Simulation summary

According to r2SCAN+D3(BJ)-ATM, HfSi2C3 [P3m1] has a computed smallest direct gap of 1.401 eV.
At the DFT-HSE06 level, Al<sub>2</sub>As<sub>5</sub>GaIn<sub>2</sub> [I-4m2] (at the lattice parameters of In<sub>2</sub>GaAl<sub>2</sub>P<sub>5</sub>) shows a computed smallest direct gap of 1.848 eV.
Measurements on unstrained AlAs (F-43m) find a smallest direct gap of 3.1 eV. According to DFT-HSE06, SC16 AlAs (at the lattice parameters of GaAs) has a computed smallest direct gap of 1.027 eV.
Measurements on Ag2GeS3 (Cmc21) find a smallest direct gap of 2.13 eV (powder, UV-vis diffuse reflectance). According to DD-RSH-CAM, Ag<sub>2</sub>GeS<sub>3</sub> [Cmc2<sub>1</sub>] has a computed smallest direct gap of 2.177 eV.
According to DFT-HSE06, Ga<sub>2</sub>In<sub>2</sub>P<sub>3</sub>Sb [Amm2] has a computed smallest direct gap of 0.276 eV, a shear modulus (Hill average) of 38.31 GPa, a Young's modulus (Hill average) of 96.58 GPa, a Poisson's ratio (Hill average) of 0.260, a Vickers hardness (empirical estimate) of 5.785 GPa and a longitudinal speed of sound in a polycrystal of 4.942 km/s.
At the DFT-PBEsol level, Ca<sub>2</sub>ISb [R-3m] shows a computed smallest direct gap of 1.449 eV.
According to DFT-HSE06, AgTe<sub>2</sub>Y [P-42<sub>1</sub>m] has a computed smallest direct gap of 1.509 eV.
At the revM06 level, CsI<sub>3</sub>Zn [Cmc2<sub>1</sub>] (P = 6 GPa) shows a computed smallest direct gap of 5.260 eV.
At the DFT-HSE06 level, BiLiRuZr [F-43m] shows a computed smallest direct gap of 1.601 eV.
When unstrained S3Sb2 (Pnma) is measured, the smallest direct gap is 1.72 eV (single crystal, direct, optical absorption). At the r2SCAN+D3(BJ) level, stibnite S<sub>3</sub>Sb<sub>2</sub> [Pnma] (+1.5% equibiaxial strain in (001)) shows a computed smallest direct gap of 1.558 eV.
According to DD-RSH-CAM+SOC, As<sub>4</sub>Li<sub>6</sub>LuY [C2/m] (+3% equibiaxial strain in (100)) has a computed smallest direct gap of 0.606 eV.
According to DFT-r2SCAN, Pb<sub>3</sub>SeSn<sub>2</sub>Te<sub>4</sub> [I4mm] (-1.2% uniaxial strain parallel to [100]) has a computed smallest direct gap of 0.433 eV.